Computed values

Within MS0, cubic Lu-Au-Pd compound LuAuPd4 (F-43m) is found to have a density of states N(E) averaged over approximately E_F ± 0.2 eV of 0.514 states/eV per atom. trigonal WVSi3C5 (P3m1) was studied in GAM, where its density of states N(E) averaged over approximately E_F ± 0.2 eV equals 0.325 states/eV per atom. Within HSE12s, monoclinic hafnium nickel silicide Hf2NiSi2 (C2/m) ((001) plane strained biaxially by +2.4%) is found to have a density of states N(E) averaged over approximately E_F ± 0.2 eV of 0.343 states/eV per atom, a strain energy per atom of 15.60 meV/atom and a mean in-plane stress σ_∥ (positive = tensile) of 6.810 GPa. AlB2-type chromium diboride ((0001) plane strained biaxially by +2%) was studied in r²SCAN, where its density of states N(E) averaged over approximately E_F ± 0.2 eV equals 0.302 states/eV per atom, its mean magnitude of the group velocity on the Fermi surface equals 4.432 10⁵ m/s, its spin polarization ratio near the Fermi energy equals 59.07 % and its maximum spin magnetic moment on a single atom equals 2.045 μ_B. Experimentally, CrB2 (P6/mmm) has an ordered moment of 0.5 μB (for Cr, in a cycloidal order, by neutron scattering, on a very thin sample). Within r²SCAN+rVV10, trigonal CrMoCN (P3m1) ((0001) plane strained biaxially by -2%) is found to have a density of states N(E) averaged over approximately E_F ± 0.2 eV of 0.478 states/eV per atom, a mean magnitude of the group velocity on the Fermi surface of 4.311 10⁵ m/s, a strain energy per atom of 17.53 meV/atom and a mean in-plane stress σ_∥ (positive = tensile) of -15.51 GPa. monoclinic HfZrSTeSe2 (Pm) was studied in DFT-LDA, where its density of states N(E) averaged over approximately E_F ± 0.2 eV equals 0.107 states/eV per atom. Within DFT-LDA, Co4Pd (R-3m) (spins ferromagnetic) is found to have a density of states N(E) averaged over approximately E_F ± 0.2 eV of 0.954 states/eV per atom, a spin polarization ratio near the Fermi energy of -65.76 % and a maximum spin magnetic moment on a single atom of 1.761 μ_B. monoclinic platinum sulfide Pt3S4 (C2/m) was studied in vdW-DF-cx, where its density of states N(E) averaged over approximately E_F ± 0.2 eV equals 0.404 states/eV per atom. Within LDA (VWN), trigonal Hf3ZrSi2Te2 (P3m1) is found to have a density of states N(E) averaged over approximately E_F ± 0.2 eV of 0.262 states/eV per atom. tetragonal Rh-Ni-Pd compound RhNi3Pd2 (P4/mmm) was studied in GGA-PBEsol, where its density of states N(E) averaged over approximately E_F ± 0.2 eV equals 1.657 states/eV per atom, its spin polarization ratio near the Fermi energy equals -40.80 % and its maximum spin magnetic moment on a single atom equals 0.737 μ_B. Mg2Y6N (Fm-3m) (-2.4% biaxial strain in the (001) plane) was studied in HSE, where its density of states N(E) averaged over approximately E_F ± 0.2 eV equals 0.559 states/eV per atom, its strain energy per atom equals 10.31 meV/atom and its mean in-plane stress σ_∥ (positive = tensile) equals -2.669 GPa. Within HSE12, rhombohedral Co-Ni-In compound Co2NiIn2 (R3m) is found to have a density of states N(E) averaged over approximately E_F ± 0.2 eV of 0.191 states/eV per atom, a spin polarization ratio near the Fermi energy of -12.35 % and a maximum spin magnetic moment on a single atom of 1.992 μ_B. Within vdW-DF2, LaIr2Ga2 (P4/nmm) is found to have a density of states N(E) averaged over approximately E_F ± 0.2 eV of 0.472 states/eV per atom. tetragonal Cr-Mn-Pt compound CrMnPt6 (P4/mmm) ((110) plane strained biaxially by +1%) was studied in r²SCAN-L, where its density of states N(E) averaged over approximately E_F ± 0.2 eV equals 1.146 states/eV per atom, its spin polarization ratio near the Fermi energy equals 41.44 % and its maximum spin magnetic moment on a single atom equals 3.957 μ_B. kagome iron monogermanide was studied in DFT-LDA, where its density of states N(E) averaged over approximately E_F ± 0.2 eV equals 0.888 states/eV per atom, its spin polarization ratio near the Fermi energy equals -57.34 % and its maximum spin magnetic moment on a single atom equals 1.358 μ_B. Experimentally, FeGe (P6/mmm) has an ordered moment of 1.7 μB (for Fe, roughly). tetragonal uranium iron phosphide UFe2P2 (P4/nmm) (under biaxial strain of +1.5% in the (001) plane, other dimensions fixed) was studied in MS1, where its density of states N(E) averaged over approximately E_F ± 0.2 eV equals 0.861 states/eV per atom, its spin polarization ratio near the Fermi energy equals 50.22 % and its maximum spin magnetic moment on a single atom equals 0.345 μ_B. Within GGA-PBEsol, trigonal Ni-Ag-Cu-In compound NiAg2CuIn2 (P3m1) ((0001) plane strained biaxially by -3%) is found to have a density of states N(E) averaged over approximately E_F ± 0.2 eV of 0.293 states/eV per atom, a strain energy per atom of 20.80 meV/atom and a mean in-plane stress σ_∥ (positive = tensile) of -7.044 GPa. Within mBEEF, tetragonal Ir-Cu-Al compound Ir2CuAl (P4/mmm) is found to have a density of states N(E) averaged over approximately E_F ± 0.2 eV of 0.886 states/eV per atom and a mean magnitude of the group velocity on the Fermi surface of 3.234 10⁵ m/s. Within r²SCAN, ZrTa3Zn2 (Fmm2) is found to have a density of states N(E) averaged over approximately E_F ± 0.2 eV of 0.770 states/eV per atom. Within DFT-LDA, tetragonal Pt-In-Al compound Pt6InAl (P4/mmm) is found to have a density of states N(E) averaged over approximately E_F ± 0.2 eV of 0.743 states/eV per atom. rhombohedral Sn3Ge3C2 (R3m) was studied in GGA-PBEsol, where its density of states N(E) averaged over approximately E_F ± 0.2 eV equals 0.315 states/eV per atom. Within GGA-PBEsol, TiVGe (P-62m) (on the lattice of TiCoGe) is found to have a density of states N(E) averaged over approximately E_F ± 0.2 eV of 1.064 states/eV per atom. orthorhombic vanadium platinum boride V3PtB4 (Pmmm) ((001) plane strained biaxially by +1.5%) was studied in r²SCAN, where its density of states N(E) averaged over approximately E_F ± 0.2 eV equals 0.720 states/eV per atom, its strain energy per atom equals 5.165 meV/atom and its mean in-plane stress σ_∥ (positive = tensile) equals 6.095 GPa. Within r²SCAN, tetragonal Cr4BC (I422) is found to have a density of states N(E) averaged over approximately E_F ± 0.2 eV of 0.772 states/eV per atom. tetragonal carborundum (SiC) (P-4m2) (under biaxial strain of +1% in the (001) plane, other dimensions fixed) was studied in GGA-PBEsol, where its density of states N(E) averaged over approximately E_F ± 0.2 eV equals 0.256 states/eV per atom. Within GFN1-xTB (tight binding), Si (Pm-3m) (+2.25% biaxial strain in the (001) plane) is found to have a density of states N(E) averaged over approximately E_F ± 0.2 eV of 0.647 states/eV per atom, a mean magnitude of the group velocity on the Fermi surface of 7.949 10⁵ m/s, a strain energy per atom of 12.19 meV/atom and a mean in-plane stress σ_∥ (positive = tensile) of 4.927 GPa. tetragonal Rh-Pt compound Rh5Pt4 (I4/mmm) was studied in r²SCAN, where its density of states N(E) averaged over approximately E_F ± 0.2 eV equals 1.684 states/eV per atom. hexagonal Sc-Ag-Ga compound ScAgGa (P-6m2) was studied in revTPSS, where its density of states N(E) averaged over approximately E_F ± 0.2 eV equals 0.699 states/eV per atom and its mean magnitude of the group velocity on the Fermi surface equals 4.545 10⁵ m/s. Heusler MnCo2Si ((111) plane strained biaxially by -2%) was studied in GGA-PBEsol, where its density of states N(E) averaged over approximately E_F ± 0.2 eV equals 0.299 states/eV per atom, its mean magnitude of the group velocity on the Fermi surface equals 5.195 10⁵ m/s, its spin polarization ratio near the Fermi energy equals 93.65 %, its maximum spin magnetic moment on a single atom equals 2.908 μ_B, its strain energy per atom equals 14.49 meV/atom and its mean in-plane stress σ_∥ (positive = tensile) equals -11.06 GPa. Experiment gives unstrained MnCo2Si (Heusler, Fm-3m) an ordered moment of 3.57 μB (for Mn). Within r²SCAN, trigonal Ru-Co-Ni compound RuCoNi (P3m1) is found to have a density of states N(E) averaged over approximately E_F ± 0.2 eV of 0.954 states/eV per atom, a spin polarization ratio near the Fermi energy of -42.67 %, a polycrystalline shear modulus in the Voigt-Reuss-Hill approximation of 114.5 GPa, a Young's modulus E in the Hill approximation of 296.9 GPa, a C11 of 420.6 GPa and a C12 of 180.8 GPa. monoclinic cobalt monogermanide was studied in DFT-LDA, where its density of states N(E) averaged over approximately E_F ± 0.2 eV equals 0.561 states/eV per atom. Sr2PtCu (P63/mmc) (+3% biaxial strain in the (0001) plane, other dimensions held) was studied in r²SCAN, where its density of states N(E) averaged over approximately E_F ± 0.2 eV equals 0.662 states/eV per atom, its strain energy per atom equals 18.15 meV/atom and its mean in-plane stress σ_∥ (positive = tensile) equals 2.823 GPa.